1. Ge5SiN8 (R-3m, rhombohedral): PBEsol lattice constant a 5.765 Å, lattice constant c 14.10 Å, density 6.180 g/cm³, mean distance to the nearest neighbour 1.907 Å, mean distance from Ge to its 4 nearest neighbours 1.944 Å
2. SnTiHf2S8 (Cm, monoclinic), nanosheet, number of layers: 2: r2SCAN hole mass (harmonic mean over directions) 0.434 m_e
3. Pb5SnLa8 (I-4, tetragonal): WC density of states within about 0.4 eV of the Fermi level 0.701 states/eV per atom, energy of mixing from La4Pb3 and La4Sn3 in the I-43d structure 0.003 meV/atom
4. Ga4ZnMgO8 (F-43m, cubic): PBE density 5.446 g/cm³, mean distance to the nearest neighbour 2.004 Å, lattice constant a 8.460 Å, mean distance from Mg to its 4 nearest neighbours 1.993 Å, mean distance from Zn to its 4 nearest neighbours 2.001 Å
5. Sn3ZrSe8 (P-3m1, trigonal): r2SCAN+D3(BJ) lattice constant a 7.648 Å, lattice constant c 6.211 Å
6. rocksalt lithium chloride (110), 9.1 Å thin film: PBE electron affinity 1.65 eV
7. PdNiGe2 (Pmn21), (100) surface, 3.6 Å film: PBEsol work function 4.86 eV
8. BaNCSCl (010) (P2_1/m, monoclinic), 6.9 Å thin film: PET-OMat-S (machine-learned potential) surface energy 0.27 J/m²
9. GaIn2Sb2As (010) (Imm2, orthorhombic), 13.3 Å thin film: r2SCAN+D4 electron affinity 4.35 eV
10. Si (silicon) (Cmcm, orthorhombic), Vac_Si⁰ (site 2 of 2), +1% biaxial (11-20) strain, 32-atom supercell, elemental reference states: modified Tersoff (force field) formation energy 2.82 eV
11. Cd5Se4Te (100) (I-4m2, tetragonal), 6.7 Å thin film: TPSS (remark: doubtful: it includes the strain energy of another functional's geometry) surface energy 0.26 J/m²
12. vacancy-ordered double perovskite cesium hexachlorotellurate: r2SCAN calculated band gap 2.84 eV; vs measured: optical gap = 3.15 eV (powder, 300 K, UV-vis absorption)